Calculated properties

Task: estimate the DFT (LDA) result for a neutral cesium interstitial in cubic CsCdCl3 (space group No. 221) (40 atoms per supercell).
Answer: theoretical widest gap in the density of states around EF 1.675 eV and theoretical energy separation between the highest filled and lowest empty states 0.000 eV
In the lab, undoped CsCdCl3 (P63/mmc) shows an optical gap of 4.75 eV (optical absorption).